Computed values

We ran r2SCAN meta-GGA on manganese hexafluorotitanate (MnTiF6) in Fm-3m, #225 and found that its largest spin moment on one atom is 4.404 μB.
When Cd2Al7GeAs8S2 in Cm (far pair) is calculated with optB88-vdW, the largest spin moment on one atom is 0.001 μB.
When a (11-20)-oriented HNiOCl surface in P63mc, #186 (6.6 Å film) is calculated with r²SCAN+rVV10, the largest spin moment on one atom is 1.652 μB.
We ran r2SCAN meta-GGA on CrTl2NaCl6 in P-3m1, #164 and found that its largest spin moment on one atom is 2.818 μB.
When perovskite gadolinium manganite is calculated with HSE12 (remark: not the ground state), the largest spin moment on one atom is 6.948 μB.
When Ba3MgFe2O9 in P-3m1 is calculated with DFT (PBEsol), the largest spin moment on one atom is 2.095 μB.
When IrNiSr3O6 in R-3c, #167 is calculated with r²SCAN+rVV10, the largest spin moment on one atom is 1.657 μB. Experiment gives it an ordered moment of 1.5 μB (rhombohedral chain structure (K4CdCl6-type), for Ni, 2 K, neutron powder diffraction).
When a neutral H interstitial (H_i) in NiLaO6At in P312, #149 (27-atom cell) is calculated with SCAN0 (remark: doubtful: differences from other cells or methods may come from unequal k-meshes, smearings or other settings), the largest spin moment on one atom is 0.342 μB.
When Ni2LaO4 in C2/c, #15 is calculated with r²SCAN+rVV10, the largest spin moment on one atom is 0.496 μB.
When spinel MgV2O4 in Fd-3m is calculated with HSEsol (remark: not the ground state), the largest spin moment on one atom is 1.862 μB. Experimentally, MgV2O4 (Fd-3m) has an ordered moment of 0.47 μB (for V, the component along c, at a low temperature, by neutron diffraction, on a single crystal).
When CsNiF3 in R3m is calculated with mBEEF, the largest spin moment on one atom is 1.737 μB. Measurements on CsNiF3 (P63/mmc) find an ordered moment of 2.26 μB (for Ni, neutron diffraction).
We ran SOGGA11 on wolframite-type NiMoO4 in P2/c and found that its largest spin moment on one atom is 1.552 μB. When NiMoO4 (C2/m) is measured, the ordered moment is 1.45 μB (for Ni, 1.5 K, neutron powder diffraction).
We ran r²SCAN+rVV10 on neutral Pb on the Br site (PbBr) (site 2 of 3) in SnPb2Br6 in R-3m, #166 (36-atom cell) (remark: doubtful) and found that its largest spin moment on one atom is 1.034 μB.
We ran HISS on the (001) facet of americium(II) iodide (AmI2) in P21/c, #14 (7.6 Å film) and found that its largest spin moment on one atom is 6.727 μB.
When manganese gallium selenide (MnGa2Se4) in I-4, #82 is calculated with vdW-DF-cx, the largest spin moment on one atom is 4.403 μB. Experimentally, it has an ordered moment of 4.8 μB (for Mn, neutron powder diffraction at 4.2 and 3 K).
We ran DFT (PBEsol) on WZn2CuO6 in P1, #1 and found that its largest spin moment on one atom is 0.578 μB.
We ran r2SCAN meta-GGA on a thin film exposing the (100) face of NiYb2BaO5 (about 7 Å thick, with Co for the outermost Ni) (remark: 4f moments left out) and found that its largest spin moment on one atom is 2.611 μB.
We ran HSE06 hybrid DFT on Ir substituting for Be (IrBe) in orthorhombic beryllium silicon nitride in Pna21, #33 (1 in 8) (remark: doubtful) and found that its largest spin moment on one atom is 1.433 μB.
We ran DFT (PBEsol) on the (110) surface of MnAu8Cu2 in C2/m (7.7 Å film) (remark: doubtful: the result may have an error that comes from the set-up or the analysis) and found that its largest spin moment on one atom is 4.101 μB.
We ran HSE06 hybrid DFT on Hf5Cr3Zn4N4 in Cm and found that its largest spin moment on one atom is 2.985 μB.
When the (110) surface of Co2CuAl3 in P4/mmm (6.0 Å film) is calculated with HSE06 hybrid DFT (remark: doubtful), the largest spin moment on one atom is 1.673 μB.
When GdKS2 in R-3m, #166 is calculated with MS0, the largest spin moment on one atom is 6.842 μB.
We ran HSE06 hybrid DFT on neutral Pt on the La site (PtLa) in PtNiLa2O6 in C2/m, #12 (30-atom cell) (remark: not the ground state) and found that its largest spin moment on one atom is 1.726 μB.
When the (110) surface of HoVO4 in I41/amd (7.5 Å film) is calculated with DFT (PBEsol), the largest spin moment on one atom is 3.896 μB.
We ran r²SCAN+rVV10 on AlNiScO4 in Imma, #74 (remark: not the ground state) and found that its largest spin moment on one atom is 1.665 μB.
When Ni2FeRhO6 in R3, #146 is calculated with DFT (PBEsol), the largest spin moment on one atom is 1.352 μB.
When SnMnY2O6 in R3, #146 is calculated with MS0, the largest spin moment on one atom is 4.525 μB.
When a (110)-oriented TbBa2SbO6 surface in Fm-3m, #225 (6.0 Å film) is calculated with DFT (PBEsol), the largest spin moment on one atom is 5.699 μB.
We ran HSE06 hybrid DFT on GaNi2AgF8 in Cmmm, #65 and found that its largest spin moment on one atom is 1.810 μB.
When neutral W on the Na site (WNa) (site 2 of 3) in WLiNa3O5 in P-1, #2 (40-atom cell) is calculated with DFT (PBEsol) (remark: doubtful: differences from other cells or methods may come from unequal k-meshes, smearings or other settings), the largest spin moment on one atom is 0.519 μB.
When a (100)-oriented perovskite sodium iron trifluoride surface (8.5 Å film) is calculated with HSE06 hybrid DFT, the largest spin moment on one atom is 3.593 μB.
When CrIn2ScS6 in R3, #146 is calculated with BLYP, the largest spin moment on one atom is 2.776 μB.